First-principles data

cubic La3Sn (space group Pm-3m, No. 221) | PBE | V/N: 32.1 Å^3/atom; vs observed: volume = 33.65 Å³/atom (diffraction)
monoclinic KB3O5 (space group Cc, No. 9) | r2SCAN | formation enthalpy: -2.57 eV per atom; vs observed: K2B6O10 (phase not stated): formation enthalpy = -1107.4 kcal/mol, or -2.6679 eV/atom (polycrystal, 298 K, solution calorimetry)